Calculated properties

r2SCAN+rVV10 predicts that monoclinic InVTe3 (P2_1/m) has a volume of 30 Å³ per atom.

r2SCAN+rVV10 gives monoclinic WP2Se7 (C2) a volume of 29 Å³ per atom.

r2SCAN meta-GGA predicts that rhombohedral Mn2InC (R-3m) has a volume of 13 Å³ per atom.

r2SCAN meta-GGA gives trigonal Hf6V2Ge (P-3m1) a volume of 20 Å³ per atom.

r2SCAN+rVV10 predicts that Sb3S4 (P21/c) has a volume of 26 Å³ per atom.

r2SCAN+rVV10 predicts that monoclinic HfO(NO3)2 (hafnium(IV) oxynitrate) (P2_1) has a volume of 12 Å³ per atom.

r2SCAN+U predicts that monoclinic Sc2CrMoN4 (Cc) has a volume of 11 Å³ per atom.

r2SCAN+rVV10 predicts that monoclinic CsSr4YAs4 (P2_1/c) has a volume of 33 Å³ per atom.

r2SCAN meta-GGA predicts that SrCaZnGeS5 (Pca21) has a volume of 23 Å³ per atom.

r2SCAN meta-GGA gives tetragonal TcN (technetium mononitride) (P4/mbm) a volume of 11 Å³ per atom.

r2SCAN meta-GGA predicts that rhombohedral InMo3F12 (R-3) has a volume of 14 Å³ per atom.

r2SCAN meta-GGA gives trigonal AgGeF3 (P3) a volume of 14 Å³ per atom.

r2SCAN+rVV10 predicts that RbPbCl3 (P4/nmm) has a volume of 29 Å³ per atom.

r2SCAN meta-GGA predicts that monoclinic TiNbCrMnNi (Cm) has a volume of 14 Å³ per atom.

r2SCAN meta-GGA gives orthorhombic Ga5Ge2 (Cmce) a volume of 20 Å³ per atom.

r2SCAN+rVV10 predicts that orthorhombic V3Sb2 (Pna2_1) has a volume of 18 Å³ per atom.

r2SCAN meta-GGA gives orthorhombic CoNi (Pmma) a volume of 11 Å³ per atom.

r2SCAN meta-GGA predicts that tetragonal LaCrCo8Si4 (I4/mcm) has a volume of 13 Å³ per atom.

r2SCAN meta-GGA predicts that orthorhombic Ga2Si (Pmna) has a volume of 20 Å³ per atom.

GGA-PBEsol gives cubic LiVCo2 (Fm-3m) a volume of 10 Å³ per atom.

r2SCAN+U gives rhombohedral NaGaCr2O4 (R3m) a volume of 11 Å³ per atom.

r2SCAN+U predicts that tetragonal Li2FeF4 (P-42m) has a volume of 13 Å³ per atom.

r2SCAN+rVV10 predicts that HgGeSb2 (I-42d) has a volume of 31 Å³ per atom.

r2SCAN+U predicts that Ga2CrO5 (P2/m) has a volume of 10 Å³ per atom.

r2SCAN meta-GGA gives monoclinic AgTiVO5 (P2_1/m) (spin polarisation off) a volume of 13 Å³ per atom.

r2SCAN+rVV10 gives rhombohedral Sc2O3 (scandium sesquioxide) (R-3c) a volume of 12 Å³ per atom. Experimentally, Sc2O3 (Ia-3) has a volume of 11.92 Å³/atom (diffraction).

r2SCAN+rVV10 gives hexagonal HfNiAs2 (P-6m2) a volume of 17 Å³ per atom.

r2SCAN+rVV10 predicts that monoclinic GaSnSbSe5 (P2_1/m) has a volume of 27 Å³ per atom.

r2SCAN meta-GGA gives Ca2Sc2O5 (P-3m1) a volume of 12 Å³ per atom.

r2SCAN meta-GGA gives Sc2GaO4 (Pc) a volume of 13 Å³ per atom.

r2SCAN+U predicts that tetragonal Cu5MgO8 (I-4m2) has a volume of 10 Å³ per atom.

r2SCAN meta-GGA predicts that MgScN (P4/nmm) has a volume of 15 Å³ per atom.